At the DFT (PBEsol) level, CuSe<sub>2</sub>Y in #14 shows a calculated electronic band gap of 0.8 eV.
Measurements on unstrained Si3N4 (P31c) find an optical gap of 5.6 eV (powder, diffuse reflectance edge). At the HSE06@PBE level, alpha-silicon nitride in #159 (-1% biaxial strain in the (0001) plane) shows a calculated electronic band gap of 6.3 eV.